* Na2O2 in Immm: r²SCAN ε$_{inf}$ 2.28
* rhombohedral K$_{2}$SrBe$_{2}$F$_{8}$ in R$\bar{3}$m: r²SCAN ε$_{inf}$ 2.04
* CsLuS2 in P63/mmc: r²SCAN ε$_{inf}$ 4.77
* hexagonal CsV$_{3}$O$_{6}$(TeO$_{3}$)$_{2}$ in P6$_{3}$: r²SCAN ε$_{inf}$ 4.58, min ω$_{opt}$(Γ) 51 1/cm, highest zone-centre vibrational frequency including the LO shift 965 1/cm, mean polar phonon frequency 150 1/cm
* Cs₃GaO₆W in P1̄, triclinic: r²SCAN ε$_{inf}$ 2.57, min ω$_{opt}$(Γ) 17 1/cm, highest zone-centre vibrational frequency including the LO shift 931 1/cm
* trigonal LaGeTaO$_{6}$ in P312: r²SCAN ε$_{inf}$ 4.05, min ω$_{opt}$(Γ) 93 1/cm, highest zone-centre vibrational frequency including the LO shift 762 1/cm, mean polar phonon frequency 142 1/cm
* orthorhombic HfTe$_{6}$Cl$_{6}$ in Pbcm: r²SCAN ε$_{inf}$ 7.21
* tetragonal LiScSe$_{2}$ in I4$_{1}$/amd: r²SCAN ε$_{inf}$ 7.75, frequency of the lowest-lying optical mode 83 1/cm, highest zone-centre vibrational frequency including the LO shift 332 1/cm, largest principal refractive index 2.81, largest principal Born effective charge of Sc 4.58 e
* CsLi4Cl5 in Pmc21: r²SCAN ε$_{inf}$ 2.48, min ω$_{opt}$(Γ) 27 1/cm, highest zone-centre vibrational frequency including the LO shift 445 1/cm, mean polar phonon frequency 77 1/cm
* hexagonal K$_{4}$Po$_{3}$ in P6$_{3}$/mmc: r²SCAN ε$_{inf}$ 4.76
* orthorhombic GeAsSe in Pnna: r²SCAN ε$_{inf}$ 7.89, min ω$_{opt}$(Γ) 19 1/cm, highest zone-centre vibrational frequency including the LO shift 322 1/cm
* orthorhombic YPS in Pnma: r²SCAN ε$_{inf}$ 10.76, min ω$_{opt}$(Γ) 54 1/cm, highest zone-centre vibrational frequency including the LO shift 420 1/cm
* tetragonal RbCaF$_{3}$ in I4/mcm: HSE06 ε$_{inf}$ 2.01, frequency of the lowest-lying optical mode 12 1/cm, maximum vibrational wavenumber 470 1/cm
* rhombohedral Bi$_{2}$MgO$_{3}$(TeO$_{3}$) in R3: r²SCAN ε$_{inf}$ 4.38, min ω$_{opt}$(Γ) 93 1/cm, highest zone-centre vibrational frequency including the LO shift 776 1/cm
* orthorhombic Be(SeCN)$_{2}$ in Fdd2: r²SCAN ε$_{inf}$ 3.01
* orthorhombic TlPb$_{2}$SbTe$_{4}$ in Cmmm: r²SCAN ε$_{inf}$ 26.86
* orthorhombic MoO$_{3}$ in Pmc2$_{1}$: r²SCAN ε$_{inf}$ 5.32 [experimental value: MoO3 (Pnma): electronic permittivity = 5.7]
* wurtzite-stannite Cu2CdGeS4 in Pmn21: r²SCAN ε$_{inf}$ 7.81
* orthorhombic K$_{2}$AgNbS$_{4}$ in Fddd: r²SCAN ε$_{inf}$ 4.24
* tetragonal CsAlGeS$_{4}$ in I$\bar{4}$: r²SCAN ε$_{inf}$ 3.71
* rhombohedral NaSbSe$_{2}$ in R$\bar{3}$m: r²SCAN ε$_{inf}$ 10.63, frequency of the lowest-lying optical mode 48 1/cm, highest zone-centre vibrational frequency including the LO shift 207 1/cm, largest principal refractive index 3.59, mean Born effective charge Z* of antimony 5.07 e
* rhombohedral SbI3 in R-3: r²SCAN ε$_{inf}$ 6.78 [experimental value: electronic permittivity = 4.4 (along c)]
* orthorhombic BaH$_{2}$TeO$_{2}$F$_{4}$ in Pmn2$_{1}$: r²SCAN ε$_{inf}$ 2.68, min ω$_{opt}$(Γ) 55 1/cm, highest zone-centre vibrational frequency including the LO shift 3549 1/cm, mean polar phonon frequency 127 1/cm
* cubic perovskite CsHgF$_{3}$: r²SCAN ε$_{inf}$ 2.95, min ω$_{opt}$(Γ) 64 1/cm, highest zone-centre vibrational frequency including the LO shift 412 1/cm